Formula, Symmetry, System, Theory, Remark, Result, measured
monoclinic strontium dicarbide, -, -, PET-OMAD-S+D3(BJ) (machine-learned potential), -, V/N 18.1 Å3/atom, volume 19.25 Å³/atom (diffraction)
L12-ordered PtFe₃, -, "+2.4% (001) biaxial strain, out-of-plane dimension fixed", r2SCAN meta-GGA, -, DOS within ~0.2 eV of EF 0.926 states/eV per atom; average Fermi velocity 3.053 10⁵ m/s; spin polarisation in the vicinity of the Fermi level -78.54 %; maximum spin magnetic moment on a single atom 3.070 Bohr magnetons, "unstrained PtFe3 (Cu3Au type, Pm-3m): ordered moment 2.7 μB (for Fe, 4.2 K, atomically ordered)"
TiSi3O8, C2/m, +0.75% biaxial strain in the (010) plane, DFT-LDA, doubtful, conduction-band effective mass 2.32 m_e, -
trigonal ordered W₀.₅Mo₀.₅N, No. 164, in the TaMoN₂ lattice, DFT (PBEsol), -, calculated band gap 0.00 eV, -
cubic caesium arsenide, No. 225, -, DFT (PBE), -, V/N 45.6 Å3/atom, "Cs3As (P63cm): volume 46.77 Å³/atom (293 K, diffraction)"
orthorhombic PdPtFe₂, No. 47, -, PET-OMat-S (machine-learned potential), -, E_f -0.15 eV/atom, -
tetragonal LaCa₃Si₈, No. 115, -, optB88-vdW, -, DOS within ~0.4 eV of EF 0.300 states/eV per atom, -
cubic AlKRb₂F₆, No. 225, -, SevenNet-l3i5+D3(BJ) (machine-learned potential), -, E_f -3.30 eV/atom, -
monoclinic ordered W₀.₂₅Mo₀.₇₅S₀.₇₅Te₁.₂₅, No. 6, -, DFT (PBEsol), -, calculated minimum direct band gap 0.927 eV, -
InSb3Se2Te4, Cm, -, DFT (PBEsol), -, D_calc 6.423 g/cm³; mean distance to the closest neighbouring atom 2.877 angstrom; a-axis length 19.83 angstrom; lattice parameter b 4.178 angstrom; cell length c 7.257 angstrom; β angle of the conventional unit cell 99.02 °, -
cubic ordered Mg₀.₅Zn₀.₅Al₂O₄, No. 216, -, DFT (PBE), -, incompressibility 185 GPa, -
antiperovskite SnCo₃C, No. 221, +2.4% (001) biaxial strain, DFT (PBEsol), -, DOS within ~0.2 eV of EF 0.811 states/eV per atom; spin polarisation in the vicinity of the Fermi level -20.57 %; maximum spin magnetic moment on a single atom 0.646 Bohr magnetons, -
tetragonal ScSr₂S₃F, No. 107, pressure: 4.5 GPa, revPBE, doubtful, conduction-band effective mass 0.35 m_e, -
hexagonal AlBN₂, No. 189, pressure: 4 GPa, rev-vdW-DF2, -, a-axis length 4.876 angstrom; cell length c 5.932 angstrom; D_calc 2.683 g/cm³; mean distance to the closest neighbouring atom 1.550 angstrom; shortest center-to-vertex distance in the Al coordination polyhedron 1.740 angstrom; d_max from Al to its first coordination shell 1.870 angstrom, -
hexagonal tin(IV) nitride, No. 176, optimized under 20 GPa with P63 as input, DFT (PBEsol), -, D_calc 7.441 g/cm³; mean distance to the closest neighbouring atom 2.054 angstrom; shortest distance between tin and a neighbouring atom 2.006 angstrom, "Sn3N4 (γ, spinel, Fd-3m) at ambient pressure: density 7.42 g/cm³"
monoclinic cadmium metastannate, No. 12, -2% (001) biaxial strain, DFT-LDA, -, V/N 13.4 Å3/atom, -
monoclinic Al₂GaN₃, No. 8, "Cm-type order, 44% pairs of dissimilar atoms", PET-OMAD-S (machine-learned potential), -, V/N 10.8 Å3/atom, -
InGa3AlAs5, Imm2, -, SevenNet-0 (machine-learned potential), -, incompressibility 55 GPa, -
tetragonal Sn₂Ba₃Te₇, No. 139, pressure: 2 GPa, DFT (PBEsol), -, V/N 34.3 Å3/atom, -
monoclinic ordered Sn₀.₃₇₅Si₀.₆₂₅, No. 15, -, GFN1-xTB (tight binding), -, incompressibility 76 GPa, -
trigonal ordered NbMoS₁.₅Se₂.₅, No. 156, -, PBE+D3(BJ), -, V/N 19.5 Å3/atom, -
rhombohedral ordered Hg₀.₅Cd₀.₅Te, No. 160, in the PbCdTe₂ lattice, PBE+D3(BJ), -, conduction-band effective mass 0.06 m_e, -
SiO2, Pna21, -3% biaxial strain in the (001) plane, PBE+D3(BJ), -, orientationally averaged effective hole mass (harmonic average) 3.284 m_e, -
trigonal HfSSe, No. 156, -1.5% (0001) biaxial strain, DFT-LDA, -, V/N 21.5 Å3/atom, -
monoclinic VTa₃O₁₀, No. 6, pressure: 10 GPa, r2SCAN+rVV10+SOC, -, calculated band gap 1.86 eV, -
t-hafnia, -, -3% (001) biaxial strain, mBJ, -, calculated minimum direct band gap 6.569 eV, "unstrained HfO2 (monoclinic, P21/c): smallest direct gap 5.61 eV (powder, 300 K, diffuse reflectance)"
tetragonal AlTh₂, No. 140, -, DFT (PBEsol), -, frequency of the lowest Γ-point optical mode (negative values denote imaginary frequencies) 71.38 1/cm, -
orthorhombic ordered W₀.₂₅Mo₀.₇₅Te₂, No. 25, -2% (010) biaxial strain, r2SCAN+rVV10, -, V/N 25.0 Å3/atom, -
4H-zinc sulphide, -, -0.75% (0001) biaxial strain, HSE06 hybrid DFT, -, calculated minimum direct band gap 3.215 eV, "unstrained ZnS (4H, P63mc): band gap 3.85 eV"
bismuth telluride iodide, -, "two-dimensional crystal, both in-plane lattice constants changed by +0.75%", r2SCAN meta-GGA, doubtful, EA 4.13 eV, -
cubic AlNi₂O₄, No. 227, -, r2SCAN meta-GGA, -, E_f -1.86 eV/atom, -
rhombohedral Bi₂SnS₆, No. 146, -, PBE+D3(BJ), -, V/N 25.3 Å3/atom, -